Simulation summary

Al3P2Sb (I-4m2), +2% biaxial strain in the (001) plane, other dimensions held by SOGGA → theoretical direct gap Eg,dir 1.030 eV
CuAgAl2C2O2Cl8 (P1) by vdW-DF3-opt2 → theoretical direct gap Eg,dir 3.604 eV
double perovskite Ba2ScSbO6 by GW (G₀W₀@r2SCAN) → theoretical direct gap Eg,dir 5.923 eV; vs experiment: band gap = 4.2 eV (powder, diffuse reflectance)
Cs3Tl2InO6 (C2/m) by HSE06 hybrid DFT → theoretical direct gap Eg,dir 2.559 eV
Ba3SrPb2S8 (C2), on the lattice of Ba3SrSn2S8 by HISS → theoretical direct gap Eg,dir 3.204 eV
ordered Zn0.2Cd0.8S0.4Se0.6 (R3m) by DFT (PBEsol) → theoretical direct gap Eg,dir 0.511 eV
AlHCl (I4/mmm) by DD-r2SCANH → theoretical direct gap Eg,dir 4.204 eV
Na2AgF3 (Immm) by HISS+SOC → theoretical direct gap Eg,dir 5.150 eV